Calculated properties

crystal, space group, system, method, remark, result, measured
CdP2, I4_122, strained +1.5% in shear between [110] and [001], r2SCAN meta-GGA, -, ⟨dNN⟩ 2.341 Å; smallest first-neighbour distance of cadmium 2.616 Å; distance from Cd to its farthest first-shell neighbor 2.651 Å, -
Ge4Si5C3, P3m1, under an applied pressure of 6 GPa, DFT (PBE), doubtful, D(E) averaged from about 0.4 eV below to about 0.4 eV above EF 0.147 states/eV per atom, -
GeBiSbSe4, -, "two-dimensional (2D) nanosheet, both in-plane lattice constants changed by +2.4%", DFT (PBEsol), -, calculated band gap 0.00 eV, -
Ti3NbC4, P-43m, -1% uniaxial strain along [110], r2SCAN meta-GGA, -, calculated band gap 0.00 eV, -
TaCd3, Pm-3m, ε_biax = -1% in the (001) plane, PET-OMat-S (machine-learned potential), -, volume per atom 19.7 Å³ per atom, -
NiCu9, P-6m2, "under uniaxial strain of +2% in the [11-20] direction, other dimensions fixed", EAM (force field), -, "strain energy 2.760 meV atom⁻¹; σ (uniaxial, tension positive) 3.607 GPa", -
SnGe4Si, P3m1, ε_biax = -2.25% in the (11-20) plane, MACE-MPA-0 (machine-learned potential), -, volume per atom 24.0 Å³ per atom, -
Ge2InSbTe5, R3m, -, HSE06 hybrid DFT, -, calculated band gap 0.00 eV, -
AuBS2, Pmc2_1, -, rSCAN, -, D(E) averaged from about 0.4 eV below to about 0.4 eV above EF 0.152 states/eV per atom, -
rock-salt SnP, -, +1.5% uniaxial deformation along [001], DFT (PBEsol), -, ρ 5.873 g/cm^3; ⟨dNN⟩ 2.750 Å; smallest first-neighbour distance of phosphorus 2.750 Å; distance from P to its farthest first-shell neighbor 2.799 Å; average lateral strain -0.277 %, "SnP (NaCl type, Fm-3m): density 5.86 g/cm³ (high-pressure phase quenched to ambient, powder X-ray diffraction)"
BaSrPb2O6, P4mm, -, DFT-LDA, -, D(E) averaged from about 0.2 eV below to about 0.2 eV above EF 0.279 states/eV per atom, -
ZrAs2, Pnma, strained +6.75% in shear between [100] and [010], DFT (PBEsol), -, D(E) averaged from about 0.4 eV below to about 0.4 eV above EF 0.214 states/eV per atom, -
Ge4SSe2Te, Pm, -, rev-vdW-DF2, -, calculated band gap 0.61 eV, -
Sn4S3Se, Cmmm, +1.5% biaxial strain in the (001) plane, DFT (PBEsol), -, volume per atom 24.8 Å³ per atom, -
Cu2NiSn, Fm-3m, -, PET-OMat-S (machine-learned potential), -, heat of formation 0.03 eV per atom, "Cu2NiSn (alloy, Fm-3m): formation enthalpy -56.39 kJ/mol (298 K, tin solution drop calorimetry)"
Na2YAuCl6, Fm-3m, under an applied pressure of 2 GPa, PET-OMat-S (machine-learned potential), -, volume per atom 28.4 Å³ per atom, -
ordered In0.5Ga0.5S, -, "two-dimensional (2D) nanosheet, both in-plane lattice constants changed by +1%", PET-MAD-S 1.6 (machine-learned potential), -, "strain energy 1.749 meV atom⁻¹; average in-plane stress σ2D (+ tensile, − compressive) 0.908 N/m", -
W2MoGe2Si4, C2/m, -, PET-OMAD-S (machine-learned potential), -, volume per atom 13.8 Å³ per atom, -
CaIn2, P63/mmc, "+2.4% biaxial strain in the (0001) plane, other dimensions held", revTPSS, -, D(E) averaged from about 0.2 eV below to about 0.2 eV above EF 0.197 states/eV per atom, -
orthorhombic ZnSb, Pbca, -, DFT (PBEsol), doubtful: the gap is so narrow that the bands may be crossed or inverted, calculated Eg^dir 0.392 eV, -
Al3As2Sb, C222_1, -, PET-OMat-S+D3(BJ) (machine-learned potential), -, G_VRH 35.43 GPa; modulus of elasticity (Hill average) 90.19 GPa; maximum zone-centre vibrational frequency of the computational cell 375.1 cm⁻¹; energy relative to the I-4m2 ordering -7.444 meV atom⁻¹; Hill-averaged Poisson ratio 0.273; Vickers hardness (empirical model) 5.349 GPa, -
AuTl3, Pm-3n, -, r2SCAN meta-GGA, -, cell parameter a 5.995 Å; ρ 12.49 g/cm^3; ⟨dNN⟩ 3.086 Å, -
ZnSnO3, Cm, -, DFT (PBEsol), doubtful, D(E) averaged from about 0.2 eV below to about 0.2 eV above EF 0.046 states/eV per atom, -
Ge3Hf3N8, P-6, ε_biax = -2% in the (0001) plane, DFT (PBE), -, volume per atom 14.5 Å³ per atom, -